DFT results

| crystal | space group | system | theory | remark | result | experiment |
|---|---|---|---|---|---|---|
| AlB$_5$N$_6$ | R32 | biaxial ε$_∥$ = +1%, (0001) plane | PBE0@PBE | - | theoretical minimum direct energy gap 5.859 eV | - |
| rock-salt sodium fluoride | Fm$\bar{3}$m | - | PBE+D3(BJ) | - | static relative permittivity 4.9 | static permittivity = 5.1 |
| ordered In$_{0.25}$Al$_{0.75}$Sb | Pmm2 | biaxial ε$_∥$ = -2.25%, (100) plane | MACE-MPA-0 (machine-learned potential) | - | strain energy E$_s$ 9.290 meV per atom; mean in-plane normal stress in the tension-positive convention -2.144 GPa | - |
| antifluorite Mg2Sn | Fm-3m | - | PBE | - | V/N 26.2 Å3/atom | volume = 25.73 Å³/atom (diffraction) |
| CdZn$_3$SeTe$_3$ | Pmm2 | - | MACE-MPA-0 (machine-learned potential) | - | wavenumber of the lowest-lying optical phonon at the Brillouin zone centre (negative if imaginary) 44.07 cm-1 | - |
| Ruddlesden-Popper Sr$_3$Fe$_2$O$_6$ | - | biaxial ε$_∥$ = -2.4%, (110) plane | PBE | - | net magnetization 0.77 Bohr magnetons per atom | - |
| WMoSSe$_3$ | P3m1 | [11$\bar{2}$0] axis strained uniaxially by -1.6% | MACE-MPA-0+D3(BJ) (machine-learned potential) | - | strain energy E$_s$ 3.332 meV per atom; σ$_{uniaxial}$ (tensile > 0) -3.436 GPa | - |
| fcc ruthenium | - | - | r2SCAN | - | V/N 13.6 Å3/atom | Ru (P63/mmc): volume = 13.57 Å³/atom (diffraction) |
| Rb2SnF6 | P-3m1 | - | PBE | without LO-TO splitting | highest optical phonon frequency at Γ 523 cm-1 | - |
| ditantalum silicide (Ta$_2$Si) | I4/mcm | biaxial ε$_∥$ = -1%, (100) plane | LDA | - | c lattice constant 4.959 Å; density 14.07 g/cc; average nearest-neighbor distance 2.556 Å; shortest Si nearest-neighbour distance 2.479 Å; maximum first-shell bond length around silicon 2.599 Å; out-of-plane strain normal to (100) 0.996 % | unstrained Ta2Si (Al2Cu type, tetragonal, I4/mcm): a = 6.157, c = 5.039 Å; unstrained Ta2Si (I4/mcm): density = 13.554 g/cm³ (X-ray) |
| wurtzite gallium nitride | - | - | GW (G0W0 from PBE) | - | theoretical energy gap 3.09 eV | band gap = 3.39 eV (bulk) |
| Pb$_2$Sn$_2$S$_3$Se | Pm | [010], [100] shear strain component = +1.5% | PBEsol | - | strain energy E$_s$ 0.595 meV per atom; stress in shear 0.500 GPa | - |
| Os$_2$InZn$_4$Ga | R$\bar{3}$m | - | PBEsol | doubtful: it includes the strain energy of another functional's geometry | formation energy per atom 0.38 eV atom⁻¹ | - |
| MnZnOS | P3m1 | [0001] axis strained uniaxially by -0.75% | SevenNet-l3i5 (machine-learned potential) | - | strain energy E$_s$ 0.187 meV per atom; σ$_{uniaxial}$ (tensile > 0) -0.471 GPa | - |
| RbCeOSe | Pmm2 | - | r2SCAN | - | formation energy per atom -2.15 eV atom⁻¹ | - |
| cubic PbTiO3 | Pm-3m | - | PBE+U | - | V/N 12.6 Å3/atom | PbTiO3 (P4mm): volume = 12.62 Å³/atom (298 K, diffraction) |
| Ca$_3$Ag$_8$ | Im$\bar{3}$m | - | PBEsol | - | V/N 21.3 Å3/atom | - |
| ordered GaTe$_{0.5}$Se$_{0.5}$ | P6$_3$mc | - | LDA | - | formation energy per atom -0.40 eV atom⁻¹ | - |
| YTe$_2$I$_2$ | - | ultrathin sheet | PBEsol | - | ionization energy 5.56 eV | - |
| YbMn$_2$Sb$_2$ | P$\bar{3}$m1 | (0001) plane strained biaxially by -3%, remaining dimensions unchanged | SevenNet-l3i5 (machine-learned potential) | - | strain energy E$_s$ 7.616 meV per atom; mean in-plane normal stress in the tension-positive convention -1.409 GPa | - |
| ordered PtP$_{1.75}$Sb$_{0.25}$ | R3 | - | LDA | - | hole effective mass (harmonic mean over directions) 0.214 m_e | - |
| LiInSnSb2 | P-4m2 | - | WC | - | V/N 32.8 Å3/atom | - |
| hcp Cu | P63/mmc | +2.4% biaxial strain in the (11-20) plane | PBE | doubtful | strain energy E$_s$ 9.100 meV per atom | - |
| MoNaS₃ | Pm3̄m, no. 221 | - | LDA | - | wavenumber of the lowest-lying optical phonon at the Brillouin zone centre (negative if imaginary) -58.55 cm-1 | - |
| Sn | Pm-3m | - | PBEsol | - | ⟨v$_F$⟩ 13.34 10⁵ m/s | - |
| BaCaZr$_2$O$_6$ | P4/mmm | - | PBE | - | density 5.155 g/cc; average nearest-neighbor distance 2.264 Å; lattice parameter along the a axis 5.924 Å; c lattice constant 4.183 Å; average of the 12 shortest interatomic distances from the Ba site 2.978 Å | - |
| tungsten dioxide (WO$_2$) | R3m | - | HSE06@PBE | - | theoretical minimum direct energy gap 2.158 eV | - |
| zinc indium sulfide (ZnIn$_2$S$_4$) | - | ultrathin sheet, -1.5% uniaxial strain along the shortest lattice vector | TPSS | doubtful | vacuum work function 6.46 eV | - |
| stishovite (silica) | P4$_2$/mnm | - | PBE | - | formation energy per atom -2.59 eV atom⁻¹ | formation enthalpy = -874.4 kJ/mol (stishovite, 298 K) |
| ordered InP$_{0.6}$As$_{0.4}$ | I$\bar{4}$m2 | - | PBEsol | - | V/N 26.5 Å3/atom | - |
| Nb$_2$N$_3$ | P$\bar{3}$m1 | - | r2SCAN | doubtful: it includes the strain energy of another functional's geometry | formation energy per atom -0.91 eV atom⁻¹ | - |
| BiAuH$_2$F$_2$ | R3m | - | PBE+D3(BJ) | doubtful | V/N 15.3 Å3/atom | - |